K2RhF6 (P-3m1): theory against experiment

Lattice constant c. Experiment gives 4.65 Å. Calculations give 4.648 Å with DFT-PBEsol and 4.61 Å with DFT-r2SCAN.

Lattice constant a. Experiment gives 5.74 Å. Calculations give 5.713 Å with DFT-PBEsol and 5.716 Å with DFT-r2SCAN.